Crystal, Space group, Case, Functional, Volume per atom [Å3/atom], measured
Zn4Cd6Sr, P-6m2, -, HSE06 hybrid DFT, 21.6, -
SnCu2Te3, Cc, uniaxial strain ∥ [001]: -3%, PET-OMat-S (machine-learned potential), 29.1, -
IrCoW2, Pmma, -, DFT (PBEsol), 13.8, -
Te4As3PO2, Cm, -, MACE-MPA-0+D3(BJ) (machine-learned potential), 26.5, -
BiCu3Te4, I-42m, -, MACE-MPA-0 (machine-learned potential), 29.5, -
Ga4CdP4Se, Cm, -, r2SCAN meta-GGA, 21.6, -
TiPt2S5Se, P3m1, -1% biaxial strain in the (0001) plane, rev-vdW-DF2, 19.1, -
Sc2MnRu3, P-3m1, -, PET-OMat-S (machine-learned potential), 15.4, -
W5Nb2, R-3m, -, DFT (PBEsol), 16.1, -
TaSr2NO3, Immm, (001) plane strained biaxially by +1.5%, PET-OMat-S (machine-learned potential), 15.3, -
BiTaO4, P-4m2, -, SevenNet-0 (machine-learned potential), 12.6, BiTaO4 (Pnna): volume 13.72 Å³/atom (diffraction)
ordered BeS0.5Te0.5, Pmc21, -, r2SCAN meta-GGA, 18.3, -
Rh3Mn2Cd, P4/mmm, -, DFT (PBEsol), 14.2, -
MoTiNbS6, P3m1, -, r2SCAN+D3(BJ), 18.7, -
GeSb2Te4, I-4m2, -, MACE-MPA-0 (machine-learned potential), 32.1, -
RhIrSc3Ge, I4/mmm, -, r2SCAN meta-GGA, 17.5, -
Al3Mn4, I4/mmm, -, DFT (PBEsol), 11.7, -
Co4Pt5Cd, P4/mmm, -, PET-OMat-S (machine-learned potential), 14.3, -
TlY3Mg2, P-3m1, -, SevenNet-l3i5 (machine-learned potential), 27.3, -
Pt2GeSn, Amm2, -, DFT (PBEsol), 18.6, -
stannite Cu2CdGeSe4, I-42m, -2% biaxial strain in the (001) plane, PET-OMat-S (machine-learned potential), 23.5, -
Sb3Se4, R-3m, uniaxial strain ∥ [11-20]: -3.6%, vdW-DF, 30.7, -
Ni2PtCo3, I41/amd, -, DFT (PBEsol), 11.3, -
HfTiPd2Ni2Al2, Pmn21, -2% biaxial strain in the (001) plane, DFT (PBEsol), 14.2, -